Within PET-MAD-S 1.6+D3(BJ) (machine-learned potential), C16H6S6 (C2/c) is found to have a cell volume per atom of 12.6 A^3/atom. Experiment gives C16H6S6 (C2/c) a volume of 12.73 Å³/atom (160 K, diffraction).

Within r²SCAN, tetragonal C4GeSnTi4 (I-4, no. 82) is found to have an E_form of 0.01 eV/atom.

L10 RhV was studied in GGA-PBEsol, where its density of states within about 0.2 eV of the Fermi energy equals 1.075 states/eV per atom and its average Fermi velocity equals 4.447 10⁵ m/s.

CaTiP2O8 (C2/m) (+1.2% biaxial strain in the (100) plane) was studied in CAM-B3LYP, where its computed lowest direct band-gap energy E_dir equals 7.259 eV and its median optical excitation energy equals 15.55 eV.